Calculated properties

Crystal, Space group, System, Functional, Calculated energy gap [eV], observed
post-perovskite MgGeO3, Cmcm, "+2% biaxial strain in the (010) plane, other dimensions held", hybrid DFT (HSE06), 4.27, "unstrained MgGeO3 (Pbca): optical gap = 5.68 eV (polycrystal, 295 K, diffuse reflectance)"
InGaS2Se, Cm, -, hybrid DFT (HSE06), 1.33, -